DFT results

delafossite CuRhO2 in R-3m by DFT-PBE -> lowest optical phonon at the zone centre (negative if imaginary) 129.8 cm⁻¹
Ni3AgBi in P-6m2, on the lattice of Ni3InBi by AM05 -> density of states within about 0.2 eV of the Fermi level 0.764 states/eV per atom
ordered Hf0.25Zr0.25Ti0.5Se2 in C222, -1.5% equibiaxial strain in (010) by GFN1-xTB (tight binding) -> volume 24.2 Å³/atom
B2 KCl in Pm-3m by PET-OMAD-S (machine-learned potential) -> volume 26.1 Å³/atom; vs experiment: KCl (Fm-3m): volume 30.94 Å³/atom (diffraction)
ordered Sc0.5In0.5N in P4/mmm, +3% uniaxial deformation along [001] by PBE+D3(BJ)-ATM -> energy relative to the unstrained cell 7.110 meV/atom, uniaxial stress, positive in tension 6.047 GPa
O9 Te1 W2 in Cmmm, under 2.5 GPa pressure by DFT-PBE (remark: doubtful) -> mean electron mass 0.26 m_e
Ir1 Rh2 Sn1 in I4/mmm, +3.6% uniaxial deformation along [001] by DFT-r2SCAN -> volume 15.5 Å³/atom
Gd1 N2 Y1 in P-6m2, under 10 GPa pressure by PET-OMat-S (machine-learned potential) (remark: without LO-TO splitting) -> top optical phonon 454 cm-1
Ag1 Cu2 Sn1 in Fm-3m by DFT-r2SCAN (remark: doubtful) -> density 9.375 g/cm³, mean distance to the nearest neighbour 2.730 Å, lattice constant a 6.304 Å, mean distance from the Ag site to its 8 nearest neighbours 2.730 Å
SnO2 in P42/nmc by GW (G₀W₀@LDA) -> theoretical smallest direct gap 2.622 eV; vs experiment: SnO2 (tetragonal, P42/mnm): band gap 3.6 eV
Al2 Ga3 In1 P6 in Cm, +0.8% equibiaxial strain in (100) by DFT-PBE -> mean electron mass 0.13 m_e
rutile germanium dioxide in P4_2/mnm, (001) biaxial strain, ε∥ = +2%, ε⊥ = 0 by HSE06@PBE -> theoretical smallest direct gap 2.895 eV; vs experiment: unstrained GeO2 (rutile, P42/mnm): band gap 4.68 eV
In2 Ni3 Pd1 in I4mm by SevenNet-0 (machine-learned potential) -> volume 15.7 Å³/atom
cubic BAs in F-43m, +0.5% biaxial strain in the (001) plane by DFT-PBE -> volume 14.1 Å³/atom; vs experiment: unstrained BAs (F-43m): volume 13.63 Å³/atom (diffraction)
ZrO2 (zirconia) in I4/m by DFT-PBEsol -> volume 14.2 Å³/atom; vs experiment: ZrO2 (P21/c): volume 11.70 Å³/atom (diffraction)
hexagonal Co2Ge in P63/mmc by MACE-MPA-0 (machine-learned potential) -> energy of formation -0.10 eV/atom